{"formula": "rock-salt potassium fluoride", "case": "at 8 GPa", "xc": "optB88-vdW", "cell volume per atom [A^3/atom]": 16.2, "experiment": "KF (Fm-3m) at ambient pressure: volume 19.11 Å³/atom (diffraction)"}
{"formula": "tetragonal NaGaSe2", "sg": "I-42d", "xc": "PET-OMat-S (machine-learned potential)", "cell volume per atom [A^3/atom]": 27.7}
{"formula": "monoclinic RbBSe3", "sg": "P21/c", "case": "+0.8% biaxial strain in the (100) plane", "xc": "PET-OMAD-S (machine-learned potential)", "cell volume per atom [A^3/atom]": 26.8, "experiment": "unstrained RbBSe3 (P21/c): volume 26.77 Å³/atom (diffraction)"}
{"formula": "orthorhombic magnesium manganese(III) oxide", "sg": "Cmc21", "xc": "vdW-DF-C09", "cell volume per atom [A^3/atom]": 9.5, "experiment": "MgMn2O4 (I41/amd): volume 10.88 Å³/atom (diffraction)"}